{"formula": "Zn2HfSiO6", "sg": "R3", "xc": "DFT (r2SCAN)", "calculated electronic band gap [eV]": 4.23}
{"formula": "rhombohedral elemental antimony", "case": "+0.5% uniaxial strain parallel to [11-20]", "xc": "WC", "calculated electronic band gap [eV]": 0.00, "expt.": "unstrained Sb (amorphous): band gap 0.1 eV"}
{"formula": "stishovite (silicon dioxide)", "xc": "GW (G0W0 from LDA)", "calculated electronic band gap [eV]": 8.06, "expt.": "optical gap 8.75 eV (single crystal, 290 K, optical absorption threshold)"}
{"formula": "rhombohedral vanadium trioxide", "case": "[11-20]–[1-100] shear strain: +3%", "xc": "DFT (PBEsol)", "calculated electronic band gap [eV]": 0.00, "expt.": "unstrained V2O3 (phase not stated): band gap 0.66 eV (70 K)"}
{"formula": "ScN", "sg": "P63/mmc", "case": "+1.5% biaxial strain in the (0001) plane", "xc": "PBE0", "calculated electronic band gap [eV]": 2.15, "expt.": "unstrained ScN (Fm-3m): band gap 0.9 eV"}
{"formula": "Sb2Se2Te", "case": "2D slab, ε_biax = +1.6% in plane", "xc": "GLLB-SC", "calculated electronic band gap [eV]": 1.12}
{"formula": "tetragonal SnCdO2", "sg": "P4mm", "case": "P = 2 GPa", "xc": "DFT (LDA)", "calculated electronic band gap [eV]": 0.32}
{"formula": "MoSe2", "case": "sheet, +3% biaxial strain in its plane", "xc": "PBE0@PBE", "calculated electronic band gap [eV]": 2.53}